| compound | symmetry | system | functional | volume [A^3/atom] | expt. |
|---|---|---|---|---|---|
| hexagonal barium platinum oxide BaPtO3 | P6_3/mmc | - | r²SCAN | 15.3 | - |
| hexagonal uranium rhenium boride UReB3 | P6_3/mmc | - | r2SCAN+SOC | 11.3 | volume = 11.40 Å³/atom (diffraction) |
| monoclinic Hg9Mg2S6Te6Zn | Cm | - | PET-OMAD-S (machine-learned potential) | 28.9 | - |
| monoclinic As5Ga6P | Cm | -1% biaxial strain in the (010) plane | PET-OMat-S (machine-learned potential) | 23.0 | - |
| tetragonal Co-Pt-Ni compound Co3PtNi2 | I4_1/amd | +1.2% biaxial strain in the (001) plane | EAM (force field) | 11.5 | - |
| Mn2RuC6P6 | P-31m | - | PBEsol | 19.0 | - |
| trigonal HgSe3Te3Zn5 | P3m1 | - | Stillinger-Weber (force field) | 26.4 | - |
| Gd4MnFe3Si4 | I-42m | - | PBEsol | 17.5 | - |
| Ca2Zn4AlSi3 | C222 | - | r²SCAN | 18.0 | - |
| monoclinic titanium platinum silicide Ti3PtSi4 | Pm | - | PBEsol | 14.5 | - |
| orthorhombic cadmium tin oxide Cd2SnO4 | Fddd | - | r2SCAN+D3(BJ) | 14.4 | Cd2SnO4 (Pbam): volume = 12.51 Å³/atom (diffraction) |
| rhombohedral indium gallium antimonide In4GaSb5 | R-3m | - | PBEsol | 26.6 | - |
| hexagonal iron aluminum gallium boride Fe6AlGaB | P-6 | no spin | MS-PBEl | 10.4 | - |
| rhombohedral hafnium zirconium nitride Hf2ZrN2 | R3m | at 2.5 GPa | LDA | 13.2 | - |
| GeSe3 | P21/m | - | rev-vdW-DF2 | 24.7 | - |
| tetragonal Ca-Cu-Ga-Al compound Ca2CuGa3Al4 | P-4m2 | - | optB88-vdW | 19.7 | - |